CdZnSSe [P3m1] / DFT-LDA / CBM effective mass 0.09 m₀
CsLuSeTe [Pmm2] / PW91 (remark: doubtful: it includes the strain energy of another functional's geometry) / ΔH_f -1.37 eV/atom
C14 ZrCr2 [P63/mmc] / SCAN (remark: doubtful: it includes the strain energy of another functional's geometry) / ΔH_f 0.02 eV/atom
Pb2ZrTiO6 [P4mm], +1.5% [110] uniaxial strain / GGA-PBEsol / calculated minimum vertical band gap 2.811 eV
SrRuO3 [I4/mcm], (001) biaxial strain, ε = -0.8% / GGA-PBE / net spin moment 0.37 μ_B/atom; vs expt.: unstrained SrRuO3 (orthorhombic distorted perovskite (GdFeO3 type), Pnma): saturation moment per atom = 0.28 μB (high-field magnetization)
L10 FePd, spin-unpolarized / vdW-DF-C09 / density of electronic states g(E) within roughly 0.4 eV on either side of the Fermi level 2.177 states/eV per atom
CrCdTe2 [R3m] / PET-OMat-S (machine-learned potential) / stiffness matrix element C44 7.42 GPa / Voigt-Reuss-Hill Poisson ratio ν_VRH 0.399 / polycrystalline P-wave velocity 3.046 km s⁻¹ / polycrystalline transverse sound velocity 1.247 km s⁻¹ / Debye characteristic temperature from elastic data 130.8 K
L12 Ag3In, at 5 GPa / GGA-PBE (remark: doubtful) / density of electronic states g(E) within roughly 0.2 eV on either side of the Fermi level 0.300 states/eV per atom
MgZnSe2 [R3m] / MACE-MPA-0 (machine-learned potential) / volume per atom 25.5 A^3/atom
CdHgAsBr [R3m] / PET-OMat-S+D3(BJ) (machine-learned potential) / lowest zone-center optical phonon frequency (negative if imaginary) 10.97 cm-1
Co3Cu2 [P3m1] / AM05 / net spin moment 1.00 μ_B/atom
hexagonal La2O3 [P-3m1], -0.8% biaxial strain in the (0001) plane / HSE06@PBE / calculated minimum vertical band gap 5.855 eV; vs expt.: La2O3 (C-form, Ia-3): optical gap = 5.6 eV (film, onset of strong absorption, UV absorption edge)
BaScGeH [P-6m2] / PET-MAD-S 1.6+D3(BJ) (machine-learned potential) / G_H 32.41 GPa / Hill Young's modulus E_H 80.02 GPa / Voigt-Reuss-Hill Poisson ratio ν_VRH 0.234 / polycrystalline P-wave velocity 4.445 km s⁻¹ / polycrystalline transverse sound velocity 2.618 km s⁻¹ / Debye characteristic temperature from elastic data 306.1 K
MgZn5O6 [P31m], (0001) biaxial strain, ε = -1.5% / GGA-PBE / lattice parameter a 5.608 Å / lattice constant c 5.358 Å / crystallographic density D_x 5.088 g/cc / mean NN distance 1.985 Å / minimum first-shell distance around Mg 1.971 Å / first-shell Mg bond distance (max.) 1.984 Å
O3-LiCoO2, (11-20) biaxial strain, ε = -0.5% / BLYP / strain energy 0.367 meV atom⁻¹ / mean in-plane normal stress in the tension-positive convention -1.403 GPa
HfPd2Te4Se2 [P3m1] / rSCAN / calculated energy band gap 0.00 eV
K2TaNbO6 [P4/mmm] / GGA-PBEsol (remark: doubtful) / CBM effective mass 0.39 m₀
GaVC2 [P3m1], +2% biaxial strain in the (0001) plane, other dimensions held / GGA-PBEsol / calculated energy band gap 0.00 eV
Mo4PtNi3 [P4/mmm] / GGA-PBEsol / density of electronic states g(E) within roughly 0.2 eV on either side of the Fermi level 0.890 states/eV per atom
Mg5In [P-62m], +2.4% biaxial strain in the (0001) plane / GGA-PBE / volume per atom 23.6 A^3/atom
α-quartz SiO2 [P3221] / GGA-PBE / lowest zone-center optical phonon frequency (negative if imaginary) 113.1 cm-1 / average ε_∞ 2.435 / direction-averaged n(0) 1.560 / extraordinary minus ordinary refractive index 0.009; vs expt.: electronic permittivity = 2.4 (α-quartz), refractive index = 1.55 (quartz, visible range), size of the birefringence = 0.009 (quartz, approximate value)
ScNbO4 [Pmn21] / PBE+rVV10L / hole eff. mass (directional harmonic avg.) 2.317 m₀
NbSiC2 [Pm] / r²SCAN / ΔH_f -0.04 eV/atom
HfSi4C3Ge2 [I-4m2], -2% [001] uniaxial strain / GGA-PBEsol / lattice parameter a 3.412 Å / lattice constant c 25.49 Å / crystallographic density D_x 5.282 g/cc / mean NN distance 2.035 Å / minimum first-shell distance around Si 1.910 Å / first-shell Si bond distance (max.) 1.967 Å
MnZnCl2Br2 [C2/m] / rVV10 (remark: without LO-TO splitting) / highest phonon wavenumber at q = 0 (without LO–TO splitting) 232 cm-1
WSe3 [P6/mmm] / PET-OMAD-S (machine-learned potential) / volume per atom 31.5 A^3/atom
MnMoN2 [P-6m2], (11-20) biaxial strain, ε = +2% / GGA-PBEsol / net spin moment 0.00 μ_B/atom
LaScAl2O6 [P4/mmm], at 10 GPa / rev-vdW-DF2 / calculated minimum vertical band gap 2.531 eV
CoC2N2S2, isolated sheet, uniaxial strain ε_yy = +1.5%, y in-plane and ⊥ shortest lattice vector / GGA-PBE / lowest zone-center optical phonon frequency (negative if imaginary) -59.92 cm-1
Co2Pd [Immm], +3% biaxial strain in the (001) plane / GGA-PBEsol (remark: doubtful) / strain energy 22.33 meV atom⁻¹
rutile SnO2 [P42/mnm] / PBEsol+D3 (remark: doubtful: it includes the strain energy of another functional's geometry) / relative total energy (Fddd phase taken as zero) -633.3 meV atom⁻¹
VSnS2Se2 [P3m1], (0001) biaxial strain, ε = +1.6% / PBE+D3(BJ) / density of electronic states g(E) within roughly 0.2 eV on either side of the Fermi level 0.465 states/eV per atom / electron spin polarization in an energy window around E_F 78.22 % / maximum site-projected spin moment 1.232 μB / strain energy 4.114 meV atom⁻¹ / mean in-plane normal stress in the tension-positive convention 1.834 GPa